Calculated properties

* tungsten (W), Nb_W, doped with 12.5% niobium: DFT-PBEsol a-axis lattice constant 3.167 Å, average distance from the dopant site to its 8 nearest neighbors 2.743 Å, per-atom volume change ΔV/V0 1.133 %
* tetragonal strontium titanate, Zr_Ti, site fraction 1/8: DFT-PBEsol a-axis lattice constant 5.539 Å, lattice constant c 7.881 Å, average distance from the dopant site to its 6 nearest neighbors 2.055 Å, per-atom volume change ΔV/V0 2.427 %
* SnPtSSe₃ in C2/m, #12: rev-vdW-DF2 a-axis lattice constant 23.16 Å, cell parameter along the b axis 3.767 Å, lattice constant c 6.518 Å, D_calc 7.075 g/cc, mean distance to the closest neighbouring atom 2.518 Å, β angle of the conventional unit cell 105.8 °
* BaHgO₂ in R-3m, #166: DFT-PBE a-axis lattice constant 4.205 Å, lattice constant c 19.61 Å, D_calc 6.135 g/cc, mean distance to the closest neighbouring atom 2.184 Å, min. internuclear distance 1.998 Å; vs experimental value: a = 4.099, c = 19.355 Å (powder, diffraction)
* InB₂P₃ in R3, #146, Sn_B (4-fold site), doped with 12.5% tin: DFT-PBE a-axis lattice constant 6.233 Å, lattice constant c 18.65 Å, average distance from the dopant site to its 4 nearest neighbors 2.586 Å, per-atom volume change ΔV/V0 7.777 %
* GaAl₂As₂P in Cm, #8: DFT-PBE a-axis lattice constant 13.27 Å, cell parameter along the b axis 4.002 Å, lattice constant c 5.654 Å, D_calc 3.724 g/cc, mean distance to the closest neighbouring atom 2.420 Å, β angle of the conventional unit cell 115.2 °
* ThCr2Si2-type BaPd₂As₂, Co_Pd, site fraction 1/10: DFT-PBEsol a-axis lattice constant 4.423 Å, lattice constant c 10.46 Å, average distance from the dopant site to its 4 nearest neighbors 2.365 Å, per-atom volume change ΔV/V0 -0.503 %
* Ti₃WSi₈ in C2, #5, Ni_Si (next to 2 Si and 4 Ti), site fraction 1/24: DFT-PBEsol a-axis lattice constant 3.506 Å, cell parameter along the b axis 13.24 Å, lattice constant c 7.121 Å, average distance from the dopant site to its 6 nearest neighbors 2.477 Å, per-atom volume change ΔV/V0 -0.789 %
* WIrO4 in Cmmm: DFT-PBEsol a-axis lattice constant 6.540 Å, cell parameter along the b axis 6.687 Å, lattice constant c 3.016 Å
* Ga₂Al₂SnO₈ in C2/m, #12, P_O (next to 2 Al and 1 Sn), doped with 12.5% phosphorus: DFT-PBE a-axis lattice constant 11.81 Å, cell parameter along the b axis 3.053 Å, lattice constant c 9.879 Å, average distance from the dopant site to its 3 nearest neighbors 2.622 Å, per-atom volume change ΔV/V0 10.46 %
* ScSbSeTe₂, Sn_Sb in a sheet, site fraction 1/7: DFT (r2SCAN) a-axis lattice constant 4.121 Å, vertical distance between the top and bottom atoms 7.100 Å, average distance from the dopant site to its 3 nearest neighbors 2.940 Å, ΔA_atom/A_atom -1.217 %
* SnGeO4 in Pmn21, Al substituting for Ge, 1 in 4: DFT-PBE a-axis lattice constant 3.080 Å, cell parameter along the b axis 9.327 Å, lattice constant c 4.636 Å, average distance from the dopant site to its 6 nearest neighbors 1.952 Å, per-atom volume change ΔV/V0 -0.008 %
* lithium hexafluorobismuthate (LiBiF₆) in R-3, #148, Hf_Bi, site fraction 1/4: DFT-PBE a-axis lattice constant 5.462 Å, lattice constant c 14.14 Å, average distance from the dopant site to its 6 nearest neighbors 2.008 Å, per-atom volume change ΔV/V0 2.653 %
* rhombohedral cesium germanium bromide, Bi_Ge, site fraction 1/7: DFT-PBEsol a-axis lattice constant 7.810 Å, lattice constant c 9.557 Å, average distance from the dopant site to its 6 nearest neighbors 2.851 Å, per-atom volume change ΔV/V0 0.644 %
* Al3As2Sb in Imm2: DFT-PBE a-axis lattice constant 4.171 Å, cell parameter along the b axis 12.50 Å, lattice constant c 5.889 Å, D_calc 3.812 g/cc, mean distance to the closest neighbouring atom 2.515 Å, min. internuclear distance 2.488 Å
* ordered ZnSe₀.₅Te₀.₅ in P3m1, #156: DFT-PBEsol a-axis lattice constant 4.135 Å, lattice constant c 6.796 Å, D_calc 5.566 g/cc, mean distance to the closest neighbouring atom 2.492 Å, min. internuclear distance 2.442 Å
* thortveitite (scandium disilicate) in C2/m, #12, Hf_Sc, site fraction 1/6: DFT-PBE a-axis lattice constant 6.587 Å, cell parameter along the b axis 8.614 Å, lattice constant c 4.753 Å, average distance from the dopant site to its 6 nearest neighbors 2.102 Å, per-atom volume change ΔV/V0 1.196 %
* CaPb₃ in Pm-3m, #221: DFT (r2SCAN) a-axis lattice constant 4.924 Å, D_calc 9.204 g/cc, mean distance to the closest neighbouring atom 3.482 Å, mean nearest-neighbour (NN) distance of calcium for a coordination number of 12 3.482 Å; vs experimental value: a = 4.891 Å (AuCu3 type)
* ordered Si₀.₃₇₅Ge₀.₆₂₅ in P-43m, #215: DFT (r2SCAN) a-axis lattice constant 5.575 Å
* hexagonal diamond Sn in P63/mmc: DFT-PBEsol a-axis lattice constant 4.610 Å, lattice constant c 7.570 Å, D_calc 5.658 g/cc, mean distance to the closest neighbouring atom 2.825 Å, smallest separation between two non-hydrogen atoms 2.825 Å; vs experimental value: Sn (white tin, I41/amd): density = 7.3 g/cm³ (293 K)
* GeSiN₂O in Cc, #9, Al_Ge, doped with 25% aluminum: DFT (LDA) a-axis lattice constant 9.177 Å, cell parameter along the b axis 5.631 Å, lattice constant c 4.991 Å, average distance from the dopant site to its 4 nearest neighbors 1.815 Å, per-atom volume change ΔV/V0 1.711 %
* HgZn5Te6 in Cm: DFT (r2SCAN) a-axis lattice constant 7.575 Å, cell parameter along the b axis 13.12 Å, lattice constant c 7.577 Å, D_calc 6.046 g/cc, mean distance to the closest neighbouring atom 2.657 Å, β angle of the conventional unit cell 109.4 °
* AlB₂N₃ in Cc, #9: DFT (r2SCAN) a-axis lattice constant 4.604 Å, cell parameter along the b axis 8.000 Å, lattice constant c 5.982 Å, D_calc 2.811 g/cc, mean distance to the closest neighbouring atom 1.514 Å, β angle of the conventional unit cell 103.6 °
* In₂GaP₃ in P3m1, #156, Hg_In (site 2 of 2), site fraction 1/8: DFT (LDA) a-axis lattice constant 4.003 Å, lattice constant c 9.929 Å, average distance from the dopant site to its 4 nearest neighbors 2.483 Å, per-atom volume change ΔV/V0 -0.437 %
* C40 TaSi2 in P6222: DFT-PBEsol a-axis lattice constant 4.765 Å, lattice constant c 6.555 Å, D_calc 9.165 g/cc, mean distance to the closest neighbouring atom 2.566 Å, min. internuclear distance 2.550 Å; vs experimental value: a = 4.773, c = 6.552 Å (CrSi2 type), density = 9.1 g/cm³ (C40)
* orthorhombic nickel monosilicide in Pnma, #62: DFT-PBE a-axis lattice constant 5.199 Å, cell parameter along the b axis 3.347 Å, lattice constant c 5.635 Å, D_calc 5.878 g/cc, mean distance to the closest neighbouring atom 2.290 Å, min. internuclear distance 2.290 Å; vs experimental value: a = 5.18, b = 3.34, c = 5.62 Å (diffraction, on the paper's own axes), density = 5.86 g/cm³ (B31 (MnP type))
* Hf3ZrO8 in Amm2, La substituting for Hf (site 2 of 2), 1 in 6: DFT-PBEsol a-axis lattice constant 3.661 Å, cell parameter along the b axis 7.256 Å, lattice constant c 10.50 Å, average distance from the dopant site to its 4 nearest neighbors 2.398 Å, per-atom volume change ΔV/V0 6.856 %
* ordered Si₀.₅Ge₀.₁₂₅Sn₀.₃₇₅ in Pm, #6: DFT-PBE a-axis lattice constant 7.294 Å, cell parameter along the b axis 4.199 Å, lattice constant c 7.305 Å, D_calc 4.278 g/cc, mean distance to the closest neighbouring atom 2.501 Å, mean nearest-neighbour (NN) distance of germanium for a coordination number of 4 2.567 Å
* thallium gallium diselenide (TlGaSe₂) in I4/mcm, #140: DFT (r2SCAN) a-axis lattice constant 8.133 Å, lattice constant c 6.458 Å, D_calc 6.718 g/cc, mean distance to the closest neighbouring atom 2.637 Å, mean nearest-neighbour (NN) distance of gallium for a coordination number of 4 2.440 Å; vs experimental value: a = 8.053, c = 6.417 Å (TlSe type, high-pressure form II, X-ray diffraction), density = 6.72 g/cm³ (TlSe type, high-pressure form II, directly measured density)
* Sr3AlAs3 in Cmce, Ga substituting for Al, 1 in 4: DFT (r2SCAN) a-axis lattice constant 19.25 Å, cell parameter along the b axis 6.585 Å, lattice constant c 12.75 Å, average distance from the dopant site to its 4 nearest neighbors 2.509 Å, per-atom volume change ΔV/V0 -0.024 %
* calcium fluoride (CaF₂) in I4/mmm, #139, O_F, 25% O doping, -2% biaxial strain in the (001) plane: DFT-PBEsol a-axis lattice constant 3.760 Å, lattice constant c 5.669 Å, average distance from the dopant site to its 4 nearest neighbors 2.384 Å, per-atom volume change ΔV/V0 3.209 %
* InGaAl₂N₄ in P-42m, #111, Ti_Ga, site fraction 1/4: DFT (r2SCAN) a-axis lattice constant 4.552 Å, lattice constant c 4.609 Å, average distance from the dopant site to its 4 nearest neighbors 2.032 Å, per-atom volume change ΔV/V0 0.850 %